DFT results

crystal & symmetry & case & functional & remark & result & experimental value \\
\hline
Sc$_{4}$Rh & P2$_{1}$/c & without spin polarization & DFT (PBE) & - & ρ 4.21 g cm⁻³; cohesive energy (E$_{coh}$) 4.85 eV per atom; total density of states (TDOS) at E$_{F}$ 1.39 per eV per atom & - \\
MnGe & P6$_{3}$/mmc & - & DFT (r2SCAN) & - & max. atomic moment 3.32 Bohr magnetons; saturation magnetic polarisation J$_{s}$ 1.10 T; abs(P(E$_{F}$)) 25 %; lowest energy among non-FM spin configurations, referenced to FM 105.4 meV per magnetic atom & MnGe (B20 cubic, P213): ordered moment = 1.83 μB (for Mn, 10 K, neutron powder diffraction); MnGe (cubic B20 (FeSi type), P213): saturation moment per atom = 1 μB (ceramic, high-field magnetisation) \\
HfOs$_{3}$ & Pm-3m & - & DFT (r2SCAN) & - & ρ 20.16 g cm⁻³; decomposition energy ΔE$_{d}$ (compound minus competing phases) 311 meV/atom; cohesive energy (E$_{coh}$) 7.76 eV per atom; total density of states (TDOS) at E$_{F}$ 1.19 per eV per atom & - \\
LuSbO$_{3}$ & Pnma & - & r2SCAN+rVV10 & - & magnetic moment 0.00 μB/atom & - \\
Co$_{3}$Mn$_{3}$W$_{2}$O$_{12}$ & P1 & - & r2SCAN+U & - & atomic volume 11.1 Å^3/atom & - \\
LiZnPS$_{4}$ & P-42c & - & r2SCAN+rVV10 & - & computed E$_{g}$^dir 3.35 eV & - \\
KLi$_{4}$Br$_{5}$ & Cc & - & DFT (r2SCAN) & - & E$_{f}$ -1.75 eV per atom & - \\
LaIr$_{2}$AlSi & I4mm & - & DFT (PBE) & - & ρ 10.40 g cm⁻³; decomposition energy ΔE$_{d}$ (compound minus competing phases) 0 meV/atom; cohesive energy (E$_{coh}$) 6.34 eV per atom; total density of states (TDOS) at E$_{F}$ 0.48 per eV per atom & - \\
KAu2Zn2Ga & Cmmm & - & DFT (r2SCAN) & - & atomic volume 20.2 Å^3/atom & - \\
Tl2MnCr2O6 & Pnma & - & r2SCAN+rVV10 & - & atomic volume 13.1 Å^3/atom & - \\
Li$_{2}$OsO$_{3}$ & C2/m & - & DFT (r2SCAN) & - & magnetic moment 0.00 μB/atom & - \\
KCaSb & F-43m & - & hybrid DFT (HSE06) & - & computed E$_{g}$^dir 2.57 eV & - \\
PtPoO4 & C2/c & - & r2SCAN+rVV10 & - & ρ 10.95 g cm⁻³; decomposition energy ΔE$_{d}$ (compound minus competing phases) 5 meV/atom; cohesive energy (E$_{coh}$) 4.24 eV per atom & - \\
ErBi$_{2}$O$_{4}$Br & P4/mmm & - & DFT (PBE) & 4f moments left out & magnetic moment 0.00 μB/atom & - \\
Mo$_{2}$P$_{3}$ & P6$_{3}$/mmc & - & DFT (r2SCAN) & - & ρ 6.07 g cm⁻³; decomposition energy ΔE$_{d}$ (compound minus competing phases) 18 meV/atom; cohesive energy (E$_{coh}$) 4.88 eV per atom; total density of states (TDOS) at E$_{F}$ 0.15 per eV per atom & - \\
RbAuI$_{2}$ & I-42m & - & r2SCAN+rVV10 & - & E$_{f}$ -0.86 eV per atom & - \\
CoMn2Fe3O8 & R-3m & - & r2SCAN+U & - & magnetic moment 0.64 μB/atom & - \\
PbCO$_{3}$ & R3m & - & DFT (r2SCAN) & - & E$_{f}$ -1.48 eV per atom & PbCO3 (cerussite, Pnma): formation enthalpy = -699.2 kJ/mol, or -1.449 eV/atom (298.15 K) \\
ScCrF5 & P-1 & double counting: following, kelvin: 600 & PBEsol+DMFT at 600 K, paramagnetic & - & paramagnetic DMFT band gap 3.5 eV; largest long-lived local moment of the paramagnet along a single axis from dynamical mean-field theory 3.9 Bohr magnetons; largest equal-time local moment ⟨m_z²⟩^(1/2) from dynamical mean-field theory (DMFT) 3.95 Bohr magnetons & - \\
Yb$_{2}$VO$_{4}$ & Pbca & - & r2SCAN+U & - & ρ 8.82 g cm⁻³; decomposition energy ΔE$_{d}$ (compound minus competing phases) -6 meV/atom; total density of states (TDOS) at E$_{F}$ 1.22 per eV per atom & - \\
MgVO$_{3}$ & P-1 & - & hybrid DFT (HSE06) & - & computed E$_{g}$^dir 3.05 eV & - \\
NiSi$_{3}$P$_{4}$ & P-43m & - & hybrid DFT (HSE06) & - & computed band gap 1.05 eV & - \\
LuTaO$_{4}$ & Cmc2$_{1}$ & - & hybrid DFT (HSE06) & - & atomic volume 13.1 Å^3/atom & LuTaO4 (P2/c): volume = 11.92 Å³/atom (diffraction) \\
Ti4F9 & Pm-3m & - & r2SCAN+U & - & atomic volume 10.8 Å^3/atom & - \\